DFT results

BaNiSn2 (space group R-3m)
functional: GGA-PBEsol
calculated VBM–CBM gap: 0.00 eV

CaZn2Bi2 (space group C2/m)
functional: HSE
calculated VBM–CBM gap: 0.00 eV

Cs2SrSn2Se2S2 (space group C2/m)
functional: SCAN
calculated VBM–CBM gap: 1.24 eV

Mg3BN3 (space group P4/mmm), +2% strain along [001], no Poisson relaxation
functional: mBJ
calculated VBM–CBM gap: 1.37 eV

GaAlAsSb (space group P3m1), at 6 GPa
functional: TPSSh
calculated VBM–CBM gap: 1.04 eV

Ca2Tl3Al (space group Cm)
functional: HSE
calculated VBM–CBM gap: 0.00 eV

KLiCdTe2 (space group I-4m2)
functional: HSE
calculated VBM–CBM gap: 2.19 eV

Be5Se2Te3 (space group I-4m2)
functional: MS2
calculated VBM–CBM gap: 2.27 eV

MoCu3 (space group Fm-3m)
functional: DFT-LDA
calculated VBM–CBM gap: 0.00 eV

Mg3Ga2O6 (space group R3m)
functional: GGA-PBEsol
calculated VBM–CBM gap: 2.52 eV

RbMgTlF4 (space group I4mm), +2.4% (001) biaxial strain, out-of-plane dimension fixed
functional: DFT-LDA
calculated VBM–CBM gap: 4.09 eV

Pb3Sn2S3Se2 (space group R3m), external pressure of 1 GPa
functional: HSE
calculated VBM–CBM gap: 0.26 eV

La2AsTe (space group C2/m)
functional: HSE
calculated VBM–CBM gap: 0.00 eV

LiNbO3-type ZnTiO3 (space group R3c), +1.6% strain along [1-100], no Poisson relaxation
functional: TASK
calculated VBM–CBM gap: 3.66 eV
lab value: unstrained ZnTiO3 (R-3): band gap = 3.1 eV

Ta2Se (space group P4/nmm), -1.6% uniaxial deformation along [110]
functional: DFT-LDA
calculated VBM–CBM gap: 0.00 eV
lab value: unstrained Ta2Se (P4/nmm): band gap = 0 eV (a metal, no gap)

Nb2Ni3 (space group Immm)
functional: r²SCAN
calculated VBM–CBM gap: 0.00 eV

CN (space group Pnnm), +1% biaxial strain in the (010) plane
functional: GGA-PBEsol
calculated VBM–CBM gap: 3.70 eV

Fr2NaH3 (space group I4/mmm)
functional: DD-r2SCANH
calculated VBM–CBM gap: 4.52 eV

Ta2Ni (space group I4/mmm)
functional: HSE12s
calculated VBM–CBM gap: 0.00 eV
lab value: Ta2Ni (C16, I4/mcm): band gap = 0 eV (a metal, no gap)

GeNi3Si2 (space group P4mm), in the PtNi3Si2 lattice
functional: HSE
calculated VBM–CBM gap: 0.00 eV

Ca3Ga3Ge2SbO14 (space group P321), in the Sr3Ga3Ge2SbO14 lattice
functional: HSE
calculated VBM–CBM gap: 4.70 eV

Ba2Sr2P2O (space group I4/mmm), (001)-plane biaxial strain: +1%
functional: RS-DDH
calculated VBM–CBM gap: 1.44 eV

Ba3Sr (space group Cmmm)
functional: HSE
calculated VBM–CBM gap: 0.00 eV

MgCdZn4Se2Te4 (space group C222)
functional: r2SCAN+SOC
calculated VBM–CBM gap: 1.42 eV

MgCdSSe (space group Pmm2), external pressure of 1.5 GPa
functional: vdW-DF-cx
calculated VBM–CBM gap: 1.80 eV

LiTaF6 (space group C2/m)
functional: TASK
calculated VBM–CBM gap: 7.85 eV

Ir3Cu (space group R-3m)
functional: DFT-LDA
calculated VBM–CBM gap: 0.00 eV

Ga2TeS (space group P-3m1), shear strain of +4.5% between the [1-100] and [0001] directions
functional: SOGGA11
calculated VBM–CBM gap: 0.99 eV

AuNi2In (space group F222)
functional: WC
calculated VBM–CBM gap: 0.00 eV

MgHgZnSSe2 (space group Cc)
functional: GW (G0W0 from r2SCAN)
calculated VBM–CBM gap: 2.03 eV

NbZrAg (space group I4mm), on the lattice of HfZrAg
functional: r²SCAN
calculated VBM–CBM gap: 0.00 eV

TaNbCo6Al4 (space group I4/mmm), (001)-plane biaxial strain: -0.75%
functional: AM05
calculated VBM–CBM gap: 0.00 eV